DFT results

- Ba2HfO4 (I4/mmm): GGA-PBE a 4.187 Å, cell parameter along the c axis 13.51 Å, mass density 7.252 g cm⁻³, mean distance to the closest neighbouring atom 2.257 Å, separation of the closest pair of atoms 2.094 Å
- ordered GeS₀.₅Se₀.₅ (Pmn2₁), As atom occupying a S lattice site (As_S), x_As = 12.5%: rev-vdW-DF2 a 3.768 Å, unit-cell parameter b 10.72 Å, cell parameter along the c axis 4.405 Å, average distance from the dopant site to its 3 nearest neighbors 2.571 Å, ΔV/V (per-atom volumes) -0.111 %
- BiSbSeTe₂, 2D sheet: GGA-PBE a 4.284 Å, unit-cell parameter b 7.422 Å, height difference Δz between the highest and lowest atoms 7.526 Å
- Sc₂In₂AlGaN₆ (Pmm2), Cd atom occupying an In lattice site (Cd_In) (site 2 of 2), on 1 of 4 sublattice sites: GGA-PBE a 3.162 Å, unit-cell parameter b 4.564 Å, cell parameter along the c axis 9.460 Å, average distance from the dopant site to its 6 nearest neighbors 2.378 Å, ΔV/V (per-atom volumes) 0.547 %
- MgZn₂O₃ (Imm2), Mn atom occupying a Zn lattice site (Mn_Zn), on 1 of 10 sublattice sites: GGA-PBE a 3.282 Å, unit-cell parameter b 9.815 Å, cell parameter along the c axis 4.608 Å, average distance from the dopant site to its 4 nearest neighbors 2.049 Å, ΔV/V (per-atom volumes) 0.518 %
- GaB3P4 (P-43m): GGA-PBE a 4.798 Å
- Cu₂InGaTe₄ (I-4): r²SCAN a 6.130 Å, cell parameter along the c axis 12.27 Å
- AlVSe₄ (P2/m): PBE+D3(BJ) a 5.765 Å, unit-cell parameter b 3.396 Å, cell parameter along the c axis 6.193 Å, mass density 5.394 g cm⁻³, mean distance to the closest neighbouring atom 2.485 Å, conventional unit-cell parameter β 90.22 deg
- rhombohedral BrKO3 (R3m, No. 160), Rb replacing K, 1 in 7: r²SCAN a 5.990 Å, cell parameter along the c axis 8.167 Å, average distance from the dopant site to its 9 nearest neighbors 3.077 Å, ΔV/V (per-atom volumes) 0.875 %
- MoSTe (P-3m1), As atom occupying a S lattice site (As_S), on 1 of 8 sublattice sites: PBE+D3(BJ) a 3.329 Å, cell parameter along the c axis 12.81 Å, average distance from the dopant site to its 3 nearest neighbors 2.529 Å, ΔV/V (per-atom volumes) 0.082 %
- ordered InP₀.₂As₀.₈ (I-4m2): GGA-PBE a 4.349 Å, cell parameter along the c axis 30.64 Å, mass density 5.185 g cm⁻³, mean distance to the closest neighbouring atom 2.654 Å, separation of the closest pair of atoms 2.611 Å
- BaAg5 (P6/mmm), under -0.8% of biaxial strain in the (0001) plane: GGA-PBEsol a 5.687 Å, cell parameter along the c axis 4.611 Å; vs expt.: unstrained BaAg5 (P6/mmm): a = 5.72, c = 4.645 Å (diffraction)
- MnVO₄ (Cmmm): GGA-PBE a 6.352 Å, unit-cell parameter b 6.437 Å, cell parameter along the c axis 2.864 Å, mass density 4.817 g cm⁻³, mean distance to the closest neighbouring atom 1.908 Å, separation of the closest pair of atoms 1.905 Å
- HfTiCu₂Si₄ (P4mm): GGA-PBE a 3.642 Å, cell parameter along the c axis 8.774 Å, mass density 6.645 g cm⁻³, mean distance to the closest neighbouring atom 2.524 Å, mean separation ⟨d⟩ between titanium and its 12 closest neighbors 2.740 Å
- NaScAg₂As₂ (P-62m): GGA-PBE a 6.990 Å, cell parameter along the c axis 8.587 Å
- Ta2W3CN4 (P-6m2), P substituting for C, 1 in 4: GGA-PBEsol a 2.919 Å, cell parameter along the c axis 14.43 Å, average distance from the dopant site to its 6 nearest neighbors 2.327 Å, ΔV/V (per-atom volumes) 1.938 %
- Ti₄C₃N (Pm-3m): GGA-PBEsol a 4.269 Å
- Be4CuZn (F-43m): GGA-PBE a 6.097 Å
- Si3CGe2 (I-4m2), Al substituting for Si (next to 4 Ge), 16.7% Al: GGA-PBEsol a 3.560 Å, cell parameter along the c axis 16.36 Å, average distance from the dopant site to its 4 nearest neighbors 2.398 Å, ΔV/V (per-atom volumes) 1.016 %
- TiNb₃Mo₂C₃ (P3m1): r²SCAN a 3.091 Å, cell parameter along the c axis 14.51 Å
- GeSc₂Se₂Te₂ (Imm2): DFT-LDA a 5.537 Å, unit-cell parameter b 5.631 Å, cell parameter along the c axis 11.02 Å, mass density 5.564 g cm⁻³, mean distance to the closest neighbouring atom 2.669 Å, separation of the closest pair of atoms 2.582 Å
- PbZnSSe (P3m1), Bi substituting for Pb (4-fold site), 1 in 8: PBE+D3(BJ) a 3.924 Å, cell parameter along the c axis 15.17 Å, average distance from the dopant site to its 4 nearest neighbors 2.790 Å, ΔV/V (per-atom volumes) 0.163 %
- ordered Ge₀.₅Si₀.₅O₂ (P-42₁m): GGA-PBE a 4.342 Å, cell parameter along the c axis 5.593 Å
- wurtzite ZnS (P63mc): GGA-PBEsol a 3.781 Å, cell parameter along the c axis 6.206 Å, mass density 4.212 g cm⁻³, mean distance to the closest neighbouring atom 2.318 Å, mean separation ⟨d⟩ between sulfur and its 4 closest neighbors 2.319 Å; vs expt.: a = 3.811, c = 6.234 Å (wurtzite, artificial material, X-ray diffraction), density = 4.09 g/cm³ (wurtzite 2H, X-ray density)
- dhcp Al: GGA-PBE a 2.840 Å, cell parameter along the c axis 9.471 Å, mass density 2.708 g cm⁻³, mean distance to the closest neighbouring atom 2.840 Å, separation of the closest pair of atoms 2.840 Å; vs expt.: Al (cubic, Fm-3m): density = 2.7 g/cm³ (293 K)
- ZrTiN2 (R-3m): GGA-PBEsol a 3.109 Å, cell parameter along the c axis 15.15 Å
- In3La3TlGa2 (P3), Ge substituting for Ga (next to 3 In and 6 La), 1 in 6: GGA-PBE a 7.891 Å, cell parameter along the c axis 4.568 Å, average distance from the dopant site to its 9 nearest neighbors 3.180 Å, ΔV/V (per-atom volumes) -0.196 %
- NbSiC₂ (P-4m2), B atom occupying a C lattice site (B_C), on 1 of 16 sublattice sites: GGA-PBEsol a 3.206 Å, cell parameter along the c axis 4.798 Å, average distance from the dopant site to its 4 nearest neighbors 2.084 Å, ΔV/V (per-atom volumes) 0.829 %
- HfZrTi₂O₈ (I-4): GGA-PBEsol a 4.937 Å, cell parameter along the c axis 10.37 Å
- FeCo₂ (P-3m1): GGA-PBEsol a 2.468 Å, cell parameter along the c axis 6.082 Å, mass density 8.992 g cm⁻³, mean distance to the closest neighbouring atom 2.446 Å, separation of the closest pair of atoms 2.436 Å
- Zr2CN (R-3m), S substituting for N, 1 in 7: GGA-PBEsol a 3.295 Å, cell parameter along the c axis 16.18 Å, average distance from the dopant site to its 6 nearest neighbors 2.474 Å, ΔV/V (per-atom volumes) 3.114 %
- SiC (Imm2), N atom occupying a C lattice site (N_C), doped at 1 in 16, biaxially strained by +2.25% in the (110) plane: GGA-PBE a 3.065 Å, unit-cell parameter b 3.166 Å, cell parameter along the c axis 4.478 Å, average distance from the dopant site to its 4 nearest neighbors 1.960 Å, ΔV/V (per-atom volumes) -0.469 %